compound, symmetry, case, method, remark, result, experimental value
ZrNiH3, Cmcm, axes a < c < b, DFT (r2SCAN), -, lattice constant a 3.505 Å; lattice constant b 10.461 Å; lattice constant c 4.297 Å, -
perovskite SrTiO3 with 1 Y for Ti and 1 Nb for Ti in 8 formula units, -, "lowest arrangement found, stress-free, space group P1, pseudocubic axes a ≤ b ≤ c", DFT-PBEsol, not checked against measurements, lattice constant a 3.955 Å; lattice constant b 3.960 Å; lattice constant c 3.961 Å; volume per formula unit 62.04 Å³; mean bond angle at the anions that join octahedra 162.7 degrees; largest deviation of a cell angle from 90° 0.1 degrees, -
polar Pca2₁ phase of HfO2 with 3.12 cat.% Sc and 3.12 cat.% Ta, -, "zero pressure, one Hf30ScTaO64 SQS", DFT (r2SCAN), not checked against measurements, lattice constant a 5.243 Å; lattice constant b 5.024 Å; lattice constant c 5.055 Å, -
layered hexagonal AlN (layers constrained to be planar) with 16.7% of the cations replaced by In atoms that fill adjacent basal planes one after another, -, fully relaxed Al40In8N48 supercell, DFT (LDA), not checked against measurements, lattice constant a 3.356 Å; lattice constant c 4.290 Å, -
"(Hf, C)-codoped zb-Al0.75Sc0.25N (Hf on 8.33% of cation sites, C on 8.33% of anion sites)", -, "zero pressure, one Al32Sc12Hf4C4N44 SQS", DFT (r2SCAN), not checked against measurements, lattice constant a 4.559 Å, -
"polar orthorhombic ZrO2 containing Si on 6.25% of the cation sites in a planar arrangement, adjacent cation planes normal to the b axis being filled in turn", -, fully relaxed Zr30Si2O64 supercell, DFT (LDA), not checked against measurements, lattice constant a 5.216 Å; lattice constant b 4.994 Å; lattice constant c 5.026 Å, -
polar Pca2₁ phase of ZrO2 with 3.12 cat.% In and 3.12 cat.% Nb, -, "zero pressure, one Zr30InNbO64 SQS", r2SCAN+rVV10, not checked against measurements, lattice constant a 5.270 Å; lattice constant b 5.057 Å; lattice constant c 5.082 Å, -
"layered hexagonal GaN co-doped with 12.5 cat% Sr and 12.5 cat% Ti, held flat", -, "zero pressure, one Ga36Sr6Ti6N48 SQS", r2SCAN+rVV10, not checked against measurements, lattice constant a 3.442 Å; lattice constant c 4.720 Å, -
BaSnO3 with the perovskite structure, -, "epitaxial (001) film, -2% in-plane biaxial strain, I4/mcm symmetry, axes apc ≤ bpc", r2SCAN+rVV10, not checked against measurements, lattice constant a 4.039 Å; lattice constant b 4.039 Å; lattice constant c 4.178 Å; volume per formula unit 68.14 Å³; mean bond angle at the anions that join octahedra 176.7 degrees, -
"Hf0.5Zr0.5O2:Yb (Pca2₁, 12.5% cation-site substitution, 3.12% of O sites vacant for charge balance)", -, "zero pressure, one Hf14Zr14Yb4O62 SQS", DFT (r2SCAN), not checked against measurements, lattice constant a 5.263 Å; lattice constant b 5.081 Å; lattice constant c 5.129 Å, -
polar orthorhombic (Pca21) Hf0.5Zr0.5O2 with Ce on 12.5% of the cation sites, -, "(111) film at -2% biaxial strain, one quasi-random Hf14Zr14Ce4O64 cell", DFT (r2SCAN), not checked against measurements, lattice constant a 5.252 Å; lattice constant b 5.077 Å; lattice constant c 5.119 Å, -
ScOsB2, Pnma, b is the shortest and c the longest lattice vector, DFT (r2SCAN), -, lattice constant a 5.641 Å; lattice constant b 5.181 Å; lattice constant c 6.164 Å, -
wurtzite AlN with Mg on 8.33% of the cation sites and Zr on 8.33% of the cation sites, -, "(0001) film at +1% biaxial strain, one quasi-random Al40Mg4Zr4N48 cell", DFT (r2SCAN), not checked against measurements, lattice constant a 3.210 Å; lattice constant c 4.974 Å, -
Zr5ZnSn3, P63/mcm, -, DFT (r2SCAN), -, lattice constant a 8.678 Å; lattice constant c 5.888 Å, -
Mg3Au, P63/mmc, -, DFT (r2SCAN), -, lattice constant a 4.672 Å; lattice constant c 8.469 Å, a = 4.64 Å (hP8)
wurtzite ZnO with Na on 4.17% of the cation sites and In on 4.17% of the cation sites, -, "stress-free, one quasi-random Zn44Na2In2O48 cell", DFT (r2SCAN), not checked against measurements, lattice constant a 3.264 Å; lattice constant c 5.232 Å, -
PbHfO3 with the perovskite structure, -, "fully optimized at 0 GPa, space group R3c, pseudocubic axes chosen so that a ≤ b ≤ c", DFT (LDA), this method missed its lab check, lattice constant a 4.085 Å; lattice constant b 4.085 Å; lattice constant c 4.085 Å; volume per formula unit 68.18 Å³, -
wurtzite Al0.75Sc0.25N with Y on 4.17% of the cation sites, -, "stress-free, one quasi-random Al34Sc12Y2N48 cell", r2SCAN+rVV10, not checked against measurements, lattice constant a 3.249 Å; lattice constant c 5.025 Å, -
Gd-doped rocksalt Ga0.75Sc0.25N with 2.08% of the cation sites substituted, -, "zero pressure, one Ga35Sc12GdN48 SQS", DFT (LDA), not checked against measurements, lattice constant a 4.274 Å, -
"layered hexagonal phase of GaN with a boron cation fraction of 20.8%, constrained to stay flat", -, "zero pressure, one Ga38B10N48 SQS", DFT (r2SCAN), not checked against measurements, lattice constant a 3.069 Å; lattice constant c 5.498 Å, -
polar orthorhombic (Pca21) HfO2 with La on 6.25% of the cation sites and compensating vacancies on 1.56% of the O sites, -, "(111) film at -3% biaxial strain, one quasi-random Hf30La2O63 cell", DFT-PBEsol, not checked against measurements, lattice constant a 5.194 Å; lattice constant b 5.006 Å; lattice constant c 5.068 Å, -
w-AlN with mutually compensating cation and nitrogen vacancies (4.17% and 4.17% of the respective sublattices), -, fully relaxed Al46N46 supercell, hybrid DFT (HSE06), -, lattice constant a 3.125 Å; lattice constant c 4.977 Å, -
"Al/Ta co-substituted rutile TiO2 (1 Al and 1 Ta per 8 f.u., each replacing one Ti)", -, "(110) film, biaxial strain ε = 0%, minimum-energy configuration among those sampled, Cm space group, ideal rutile coordinates with a ≤ b", r2SCAN+rVV10, not checked against measurements; for one orientation of the dopants, lattice constant a 4.580 Å; lattice constant b 4.580 Å; lattice constant c 2.957 Å; volume per formula unit 31.02 Å³; largest deviation of a cell angle from 90° 0.3 degrees, -
wurtzite AlN with Li on 12.5% of the cation sites and P on 12.5% of the cation sites, -, "stress-free, one quasi-random Al36Li6P6N48 cell", r2SCAN+rVV10, not checked against measurements, lattice constant a 3.093 Å; lattice constant c 4.943 Å, -
wurtzite-structure AlN with 25% of its cation sites occupied by Sc, -, "(0001) film, -3% biaxial strain, one Al36Sc12N48 SQS", DFT (LDA), not checked against measurements, lattice constant a 3.107 Å; lattice constant c 5.098 Å, -
CaAu2Ge2, I4/mmm, -, DFT (r2SCAN), -, lattice constant a 4.449 Å; lattice constant c 10.329 Å, "a = 4.43, c = 10.23 Å (diffraction)"
B2 ScAl, -, -, DFT (r2SCAN), -, lattice constant a 3.370 Å, "a = 3.45 Å (CsCl type, 298 K)"
"Hf0.5Zr0.5O2:Y (Pca2₁, 6.25% cation-site substitution, 1.56% of O sites vacant for charge balance)", -, "(001) film, -1% biaxial strain, one Hf15Zr15Y2O63 SQS", DFT (r2SCAN), not checked against measurements, lattice constant a 5.225 Å; lattice constant b 5.016 Å; lattice constant c 5.139 Å, -
polar orthorhombic (Pca21) Hf0.5Zr0.5O2 with Sc on 6.25% of the cation sites and compensating vacancies on 1.56% of the O sites, -, "(111) film at +3% biaxial strain, one quasi-random Hf15Zr15Sc2O63 cell", DFT (LDA), not checked against measurements, lattice constant a 5.244 Å; lattice constant b 5.055 Å; lattice constant c 5.075 Å, -
rutile TiO2 with 2 Al for Ti and 1 O vacancy in 16 formula units, -, "lowest arrangement found, (101) film clamped to the lattice of MoO2, space group P1, the ideal rutile cell's axes", DFT-PBEsol, not checked against measurements; the rutile cell can't hold a distortion that may lower it; for one orientation of the dopants, lattice constant a 4.631 Å; lattice constant b 4.846 Å; lattice constant c 2.903 Å; volume per formula unit 32.52 Å³; largest deviation of a cell angle from 90° 2.8 degrees, -
Al0.75Sc0.25N in the rock-salt (B1) structure with O replacing 6.25% of the anions and 2.08% of the cation sites left vacant for charge compensation, -, "zero pressure, one Al35Sc12N45O3 SQS", r2SCAN+rVV10, not checked against measurements, lattice constant a 4.166 Å, -
"ZrO2:Ca (Pca2₁, 3.12% cation-site substitution, 1.56% of O sites vacant for charge balance)", -, "(111) film, -1% biaxial strain, one Zr31CaO63 SQS", DFT (r2SCAN), not checked against measurements, lattice constant a 5.265 Å; lattice constant b 5.061 Å; lattice constant c 5.101 Å, -